Computed values

ZrSi2 (Cmcm) by revPBE → volume per atom 17.0 A^3/atom; vs observed: volume = 16.71 Å³/atom (diffraction)
Heusler Fe₂SnV by r2SCAN → cell length a 6.038 Å; vs observed: a = 5.959 Å (diffraction)
GeRu₂V (Fm3̄m, #225) by PBE0 → calculated Eg (direct) 1.50 eV
NaO₁₀Te₄Y (P4₂/nbc, #133) by LDA → formation enthalpy -1.84 eV atom⁻¹